Calculated properties

hybrid DFT (HSE06) predicts that TiS3 (No. 11) has a theoretical band gap of 1.07 eV. As measured, it has an optical gap of 1.07 eV (at an unstated temperature, from the photocurrent's spectrum, on interconnected ribbons).
DFT (r2SCAN) predicts that Zr3MgP4 (No. 221) has a formation energy of -1.31 eV per atom.